We ran PET-OMat-S (machine-learned potential) on titanium molybdenum nitride (TiMoN₂) (P3̄m1) (+1.5% (0001) biaxial strain) and found that its volume is 10.1 Å^3/atom.

When NaLiTaVO₆ (R3) (-2.4% (112̄0) biaxial strain) is calculated with PET-OMAD-S+D3(BJ) (machine-learned potential), the volume is 10.1 Å^3/atom.

We ran PET-OMat-S (machine-learned potential) on half-Heusler PdMnSb and found that its volume is 20.0 Å^3/atom. Experimentally, it has a volume of 20.16 Å³/atom (diffraction).

We ran SevenNet-0 (machine-learned potential) on Ca2SbTaO6 (I4/m) and found that its volume is 14.0 Å^3/atom.

When intermetallic Ag₃Sn (P6̄m2) (under 7.5 GPa pressure) is calculated with SevenNet-l3i5 (machine-learned potential), the volume is 18.7 Å^3/atom. Experimentally, Ag3Sn (Pmmn) at ambient pressure has a volume of 18.49 Å³/atom (diffraction).

When scandium gallium aluminum nitride (Sc₂Ga₂AlN₅) (I4mm) is calculated with MACE-MPA-0 (machine-learned potential), the volume is 10.4 Å^3/atom.

We ran r²SCAN+D3(BJ) on ordered MoSe₁.₅Te₀.₅ (P3m1) and found that its volume is 21.6 Å^3/atom.

When hafnium vanadium titanium oxide (HfVTi₂O₈) (Cmm2) (-1% (100) biaxial strain) is calculated with PET-OMat-S (machine-learned potential), the volume is 10.9 Å^3/atom.

When vanadium lead sulfide (VPbS₂) (P6₃/mmc) (-2% (112̄0) biaxial strain) is calculated with r²SCAN, the volume is 19.6 Å^3/atom.

We ran LDA on gallium vanadium germanide (GaVGe₂) (R3m) and found that its volume is 15.9 Å^3/atom.

We ran rev-vdW-DF2 on As₂AlB₃N₆ (P3m1) (under 2 GPa pressure) and found that its volume is 10.4 Å^3/atom.

When GeCO4 (F-43m) is calculated with MACE-MPA-0 (machine-learned potential), the volume is 15.3 Å^3/atom.

We ran PBEsol on Ca3AsSb (Pm-3m) (-2.4% uniaxial strain along [110]) and found that its volume is 31.6 Å^3/atom.

We ran PBEsol on chromium aluminum arsenide (Cr₂AlAs) (P2₁) (+3% (100) biaxial strain) and found that its volume is 13.5 Å^3/atom.

We ran rev-vdW-DF2 on Bi₂MnGeTe₅ (P3m1) and found that its volume is 30.5 Å^3/atom.

We ran optB86b-vdW on intermetallic MnPtGa (P6₃/mmc) (-1.6% (0001) biaxial strain) and found that its volume is 14.2 Å^3/atom. Measurements on unstrained MnPtGa (P63/mmc) find a volume of 15.08 Å³/atom (diffraction).